r²SCAN+D4 gives K2CuNbS4 [Fddd, No. 70] a computed direct gap Eg^dir of 2.42 eV.
PBE+U predicts that Na3VB6O13 [P212121, No. 19] (remark: it relaxed far from the starting structure) has a computed direct gap Eg^dir of 3.58 eV.
evGW0 predicts that Pb2O3 [P21/c, No. 14] (using the r²SCAN-relaxed structure) has a computed direct gap Eg^dir of 2.40 eV.
an optimally tuned hybrid with spin-orbit coupling predicts that seligmannite (PbCuAsS3) (using the r²SCAN-relaxed structure) has a computed direct gap Eg^dir of 1.40 eV. As measured, it has a band gap of 1.33 eV (295 K).
LC-ωPBE gives La4InSbS9 [P41212] (on the r2SCAN structure) a computed direct gap Eg^dir of 8.05 eV. Experimentally, it has an optical gap of 2.07 eV.
r²SCAN predicts that Sr(NO3)2 [Pa-3, No. 205] has a computed direct gap Eg^dir of 4.39 eV.
LDA predicts that trigonal LiNbO3 has a computed direct gap Eg^dir of 3.53 eV. In experiments on it, the smallest direct gap is 4.3 eV (single crystal, 298 K, direct transition).
r²SCANh gives KSb [P21/c, No. 14] (geometry optimized at the r²SCAN+rVV10 level) a computed direct gap Eg^dir of 1.39 eV. In experiments on it, the band gap is 0.9 eV.
HSEsol predicts that wolframite InTaO4 has a computed direct gap Eg^dir of 5.57 eV.
DD-RSH-CAM with spin-orbit coupling predicts that diamond-cubic Ge [Fd-3m, No. 227] (using the r²SCAN-relaxed structure) has a computed direct gap Eg^dir of 0.71 eV.
r²SCAN0 predicts that LiInS2 [Pna21] has a computed direct gap Eg^dir of 4.36 eV. Experiment gives it a band gap of 3.56 eV (298 K).
PBE+D3 gives demicheleite-(Br) (BiSBr) a computed direct gap Eg^dir of 1.98 eV. As measured, BiSBr (Pnma) has a smallest direct gap of 1.97 eV (nanostructure, diffuse reflectance).
HSE predicts that Pb2NbO2(SeO3)2Cl [P21, No. 4] has a computed direct gap Eg^dir of 3.79 eV.
PBE0 gives TbN [Fm-3m] (remark: 4f levels left out) a computed direct gap Eg^dir of 1.79 eV.
HISS gives demicheleite-(I) (BiSI) [Pnma, No. 62] (geometry optimized at the r²SCAN+rVV10 level) a computed direct gap Eg^dir of 2.79 eV. In the lab, BiSI (Pnma) shows a smallest direct gap of 1.63 eV (room-temperature photoluminescence peak).
TASK gives 1T-FeI2 (at the r2SCAN+U+rVV10 geometry) a computed direct gap Eg^dir of 0.80 eV.
DD-r²SCANH with spin-orbit coupling predicts that Cd2SnO4 [Pbam, No. 55] (using the r²SCAN-relaxed structure) has a computed direct gap Eg^dir of 2.85 eV.
LC-ωPBE predicts that YPtSb [F-43m] (on the r2SCAN structure) has a computed direct gap Eg^dir of 4.85 eV. Experiment gives it a band gap of 0.16 eV (high-temperature resistivity).
HSEsol gives CaC2 [I4/mmm] a computed direct gap Eg^dir of 3.63 eV.
HSE predicts that ferroelectric LiTaO3 (using the r²SCAN-relaxed structure) has a computed direct gap Eg^dir of 5.45 eV. When it is measured, the smallest direct gap is 4.9 eV (298 K).
r²SCAN0 predicts that antifluorite K2Se [Fm-3m] (on the r2SCAN+rVV10 structure) has a computed direct gap Eg^dir of 4.05 eV.
r²SCAN0 predicts that matlockite-type SrClF [P4/nmm, No. 129] has a computed direct gap Eg^dir of 8.45 eV.
PBE+D3 predicts that C [Fd-3m, No. 227] has a computed direct gap Eg^dir of 5.62 eV. In the lab, it shows a smallest direct gap of 7.3 eV (diamond, 298 K).
r²SCAN+D4 predicts that rock-salt RbF [Fm-3m] has a computed direct gap Eg^dir of 6.51 eV. Experiment gives it a band gap of 10.3 eV (rock salt, mostly low-temperature values).